Computed values

HSE06 run on zircon-type dysprosium vanadate finished: computed electronic band gap = 4.04 eV; vs measured: optical gap 3.72 eV (roughly, at an unstated temperature, by diffuse reflectance, on a polycrystal)
HISS run on cubic MgYCu₂ in Fm3̄m, fixed MgYAu₂ cell finished: computed electronic band gap = 0.00 eV